Measurements on BiCuOSe (P4/nmm) find a band gap of 0.8 eV (ZrSiCuAs type, approximate). Within revPBE, BiCuOSe (bismuth copper oxyselenide) (P4/nmm, tetragonal) is found to have a computed band-gap energy of 0.2 eV.

Measurements on LaPO4 (P21/c) find a band gap of 8.7 eV. Within hybrid DFT (HSE06), LaPO4 (lanthanum orthophosphate) (P2_1/c, monoclinic) is found to have a computed band-gap energy of 7.5 eV.

In experiments on LiF (Fm-3m), the optical gap is 12.61 eV (at an unstated temperature). rock-salt lithium fluoride was studied in vdW-DF3-opt2, where its computed band-gap energy equals 9.2 eV.

LuCd4O(BO3)3 (Cm, monoclinic) (r2SCAN-optimized structure) was studied in DD-r2SCANH with spin-orbit coupling, where its computed band-gap energy equals 5.1 eV.

When CsDyZnTe3 (Cmcm) is measured, the band gap is 2.12 eV (approximate value). Within PBE0, CsDyZnTe3 (Cmcm, orthorhombic) (remark: 4f levels left out) is found to have a computed band-gap energy of 2.8 eV.

In the lab, Sb5O7I (P21/c) shows an optical gap of 3.3 eV (2MC, single crystal, 298 K, optical absorption edge). Within HISS, Sb5O7I (P2_1/c, monoclinic) (lattice parameters and atomic positions from r2SCAN+rVV10) is found to have a computed band-gap energy of 3.9 eV.

Experimentally, ZnSc2S4 (Fd-3m) has a band gap of 2.07 eV (powder, diffuse reflectance). Within HSEsol, ZnSc2S4 thiospinel is found to have a computed band-gap energy of 1.4 eV.

Experiment gives MnO (Fm-3m) a band gap of 3.6 eV. Within CAM-B3LYP, rock-salt MnO (Fm-3m) (on the r2SCAN+U structure) is found to have a computed band-gap energy of 6.2 eV.

In the lab, BaGe2 (orthorhombic, Pnma) shows a band gap of 1.0 eV. Within r2SCAN0, ThSi2-type barium digermanide (I4_1/amd, tetragonal) is found to have a computed band-gap energy of 0.0 eV.

Within HSE06 with spin-orbit coupling, antifluorite dipotassium sulfide (lattice parameters and atomic positions from r2SCAN+rVV10) is found to have a computed band-gap energy of 3.3 eV.

Within G0W0@HSE06, beta-strontium cyanamide (r2SCAN-optimized structure) is found to have a computed band-gap energy of 5.8 eV.

K3Ta2AsSe11 (Cc, monoclinic) was studied in PBE0, where its computed band-gap energy equals 2.7 eV.

When Ba5In4Te4S7 (Imm2) is measured, the band gap is 2.13 eV (optical absorption edge). Ba5In4Te4S7 (Imm2, orthorhombic) was studied in B3LYP, where its computed band-gap energy equals 2.3 eV.

Experimentally, PdS (P42/m) has a band gap of 1.6 eV. vysotskite (PdS) (P42/m) was studied in MS2, where its computed band-gap energy equals 0.3 eV.

In the lab, Ag8GeS6 (Pna21) shows a band gap of 1.39 eV (single crystal, photocurrent quantum yield spectra). Within B3LYP, Ag8GeS6 (Pna21) (on the r2SCAN structure) is found to have a computed band-gap energy of 1.9 eV.

Within hybrid DFT (HSE06), rhombohedral caesium germanium chloride (lattice parameters and atomic positions from r2SCAN+rVV10) is found to have a computed band-gap energy of 2.4 eV.

As measured, KEuGeS4 (P21) has a band gap of 1.71 eV. Within r2SCAN+rVV10, KEuGeS4 (P2_1, monoclinic) is found to have a computed band-gap energy of 0.0 eV.

Measurements on Cs2Ag2TiS4 (P42/mcm) find a band gap of 2.44 eV (optical absorption). Within optB88-vdW, Cs2Ag2TiS4 (P42/mcm) is found to have a computed band-gap energy of 1.6 eV.

γ-caesium lead iodide (Pnma, orthorhombic) was studied in r2SCAN+D3, where its computed band-gap energy equals 2.1 eV.

Within hybrid DFT (HSE06), Pb2MnO4 (P-42_1c, tetragonal) is found to have a computed band-gap energy of 2.4 eV.

Experiment gives Sr4V2O4(Se2O5)(SeO3)4 (Fdd2) a band gap of 2.66 eV (powder, UV-vis diffuse reflectance). Within hybrid DFT (HSE06), Sr4V2O4(Se2O5)(SeO3)4 (Fdd2, orthorhombic) is found to have a computed band-gap energy of 4.2 eV.

As measured, CuCrO2 (R-3m) has a band gap of 3.2 eV. mcconnellite (cuprous chromite) was studied in DFT (r2SCAN), where its computed band-gap energy equals 2.0 eV.

Within hybrid DFT (HSE06), Cs2Sb (Pnma) is found to have a computed band-gap energy of 0.7 eV.

As measured, HgCl2 (Pnma) has a band gap of 4.4 eV. HgCl2 (mercury dichloride) (Pnma, orthorhombic) (lattice parameters and atomic positions from r2SCAN+rVV10) was studied in r2SCANh, where its computed band-gap energy equals 4.0 eV.

Measurements on BaIn2O4 (P21/c) find a band gap of 2.8 eV (monoclinic, powder, diffuse reflectance). BaIn2O4 (P21/c) (on the r2SCAN structure) was studied in HISS, where its computed band-gap energy equals 3.5 eV.

Ba2CuTeO6 (C2/m, monoclinic) was studied in r2SCANh, where its computed band-gap energy equals 2.6 eV.

When Cs2NaBiCl6 (Fm-3m) is measured, the optical gap is 3.1 eV (powder, diffuse reflectance). elpasolite cesium sodium bismuth chloride was studied in LAK, where its computed band-gap energy equals 4.4 eV.

Within r2SCAN0, SrSeO4 (P21/c) (on the r2SCAN structure) is found to have a computed band-gap energy of 7.1 eV.

As measured, Ti2O3 (R-3c) has a band gap of 0.1 eV (corundum, approximate, low-temperature insulating phase). Within MS2, tistarite (titanium sesquioxide) is found to have a computed band-gap energy of 0.0 eV.

In the lab, SbSBr (Pnma) shows a band gap of 2.22 eV. SbSBr (Pnma) (on the r2SCAN+rVV10 structure) was studied in r2SCANh, where its computed band-gap energy equals 2.5 eV.

Within DD-RSH-CAM with spin-orbit coupling, K2CuNbS4 (Fddd, orthorhombic) (lattice parameters and atomic positions from r2SCAN+rVV10) is found to have a computed band-gap energy of 4.0 eV.

BaAl4Se7 (Pc, monoclinic) (lattice parameters and atomic positions from r2SCAN+rVV10) was studied in DD-r2SCANH with spin-orbit coupling, where its computed band-gap energy equals 4.0 eV.